DFT results

r2SCAN+rVV10 gives K2HfSe3 [P-31m] a cell volume per atom of 28.3 A^3/atom. DFT-r2SCAN gives NaPdSb [F-43m] an α_sol (flat surface) of 25 %, a localized surface plasmon resonance quality factor −ε1/ε2 at 633 nm of 3.78, a reflectance R at λ = 633 nm of 85 %, a luminous transmittance in daylight (10 nm film) of 74 %, a reflectance difference between polarizations at 633 nm of 0 points and a middle principal plasma frequency normalised by the highest of 1. DFT-r2SCAN gives BaPtSn3 [Pm-3m] a cell volume per atom of 30.8 A^3/atom. DFT-r2SCAN gives KHS [P4/nmm] a cell volume per atom of 22.4 A^3/atom. DFT-r2SCAN gives HfRe [Pm-3m] a cell volume per atom of 17.4 A^3/atom. DFT-r2SCAN predicts that Sr2Ca2Hg [I4/mmm] has a minimum principal-axis plasma energy ħω_p,min of 3.55 eV, an α_sol (flat surface) of 28 %, a localized surface plasmon resonance quality factor −ε1/ε2 at 633 nm of 1.95, a reflectance R at λ = 633 nm of 75 %, a luminous transmittance in daylight (10 nm film) of 64 % and a reflectance difference between polarizations at 633 nm of 11 points. DFT-HSE06 gives Al2O2Te [Cmc21] a theoretical direct band gap of 1.62 eV. r2SCAN+rVV10 gives Hg2MoO4 [P2/c] a DOS effective mass of electrons mde of 0.76 mₑ, an effective electron mass mn* in the direction of lowest mass of 0.51 mₑ, a maximum directional electron effective mass of 1.31 mₑ, an energy separation to the next conduction band at the CBM of 0.96 eV, a valence-band DOS effective mass of 1.16 mₑ and a hole effective mass in the lightest direction of 0.65 mₑ. DFT-r2SCAN predicts that HfMnB4 [Cmmm] (wavelength: 633, thickness: 10) has a middle principal plasma frequency normalised by the highest of 0.93, a reflectance R at λ = 633 nm of 52 %, a localized surface plasmon resonance quality factor −ε1/ε2 at 633 nm of 0.00, a L* of 75, a color coordinate a* of 2 and a b* of 4. r2SCAN, of the electrons alone, at long wavelengths predicts that Ruddlesden-Popper SrLa2Al2O7 has a RI of 2.015 and a birefringence Δn of 0.000. DFT-r2SCAN predicts that ordered Rb0.5K0.5IO3 [R3] has a frequency of the highest optical mode at q = 0 neglecting LO–TO splitting of 795 cm-1, an absolute Raman efficiency of the dominant line in the 700–1400 cm⁻¹ window of 1065.6 10⁻⁹ per cm and steradian, a differential Raman cross-section per unit volume summed over all non-LO lines between 700 and 1400 cm⁻¹ of 2212.2 10⁻⁹ per cm and steradian and an area of the dominant Raman band in the 700–1400 cm⁻¹ window normalised to the whole-spectrum area of 38 %. r2SCAN+rVV10 predicts that TlCl [Cmcm] has a formation energy per atom of -1.19 eV per atom. In experiments on TlCl (cubic, Pm-3m), the formation enthalpy is -204 kJ/mol (298 K). DFT-r2SCAN predicts that KTiF5 [P4/m] has a ρ_calc of 2.62 g/cm^3, a formation energy ΔEcp relative to the most competing phases of 27 meV/atom and an E_coh of 4.98 eV per atom. DFT-r2SCAN predicts that Rb2CdTiO4 [I-4] has a theoretical band-gap energy of 3.57 eV. DFT-r2SCAN gives LaPaN2Se [P4mm] (temperature: 300) a proportion of heat-carrying phonon scattering due to four-phonon interactions in an r2SCAN BTE calculation at 300 K of 6 % and a phonon mean free path at which the normalized cumulative κL reaches 0.5 (BTE with r2SCAN, T = 300 K) of 51.9 nm. r2SCAN+D4 predicts that TeICl [P21/m] has a cell volume per atom of 33.2 A^3/atom. r2SCAN+rVV10 gives B2SO6 [C2] (remark: without LO-TO splitting) a highest phonon wavenumber at q = 0 (without LO–TO splitting) of 1307 cm-1. r2SCAN+rVV10 predicts that BaMgHg2 [P4/mmm] has a magnetic moment per atom of 0.00 μ_B/atom. r2SCAN+rVV10 predicts that CsPd2Bi4 [P4/mmm] has a cell volume per atom of 31.9 A^3/atom. r2SCAN+rVV10 predicts that Sb(SO4)F [P21/m] has a ρ_calc of 3.65 g/cm^3, a formation energy ΔEcp relative to the most competing phases of 35 meV/atom and an E_coh of 4.20 eV per atom. DFT-r2SCAN gives NaAlBr4 [I41/a] a theoretical band-gap energy of 4.70 eV. DFT-r2SCAN gives Cu2ZnSnS4 [I-42m] a magnetic moment per atom of 0.00 μ_B/atom. DFT-r2SCAN predicts that LiMg2Sn [I4/mmm] has a magnetic moment per atom of 0.00 μ_B/atom. DFT-r2SCAN gives Na2SrZrF8 [I422] a theoretical direct band gap of 6.74 eV. DFT-r2SCAN gives Na3Cu3P2 [R-3m] a cell volume per atom of 18.3 A^3/atom. r2SCAN+rVV10 predicts that La3ScSb3Te2 [P63/mcm] has a maximum Drude plasma frequency of 4.30 eV and a plasma frequency ratio (largest/intermediate) of 3.3. DFT-r2SCAN predicts that Rb2CdSiO4 [P21] has a theoretical direct band gap of 3.46 eV. PET-OMAD, Reuss's bound at 300 K (on a structure that the potential relaxed and DFT didn't) gives HfTi2W5 [I4/mmm] a MLFF Reuss bound on the bulk modulus at T = 300 K of 200 GPa. r2SCAN+rVV10 gives cristobalite-type BPO4 [I-4] a lowest zone-center optical phonon frequency of 248 cm-1 and a max. Gamma-point phonon frequency (incl. LO/TO splitting) of 1273 cm-1. DFT-r2SCAN gives ZrGeO4 [P2/c] a cell volume per atom of 10.4 A^3/atom. In experiments on ZrGeO4 (I41/a), the volume is 10.41 Å³/atom (diffraction). DFT-r2SCAN gives Cu2ZnGeTe4 [I-4] a maximum p-type power factor along the best axis at 600 K (τ = 10 fs) of 12.9 μW/(cm K²), an n-type conductivity mass at 600 K and a doping level of 10²⁰ cm⁻³ of 0.36 mₑ, a hole m*_cond at p = 10²⁰ cm⁻³ and 600 K of 0.49 mₑ, a two-signed thermopower at 600 K of 0 uV/K and an n-type Fermi surface complexity factor Nv*K* at 10²⁰ cm⁻³ and 600 K of 1.6. r2SCAN+D4 predicts that Nb2SeSCl2 [P3m1] has a cell volume per atom of 20.5 A^3/atom.